Computed values

Formula & Symmetry & System & Functional & Volume [Å3/atom] & measured \\
\hline
NbAs$_2$ & C2/m, No. 12 & (100) biaxial strain, ε = +3% & HISS+SOC & 18.5 & unstrained NbAs2 (C2/m): volume 18.01 Å³/atom (295 K, diffraction) \\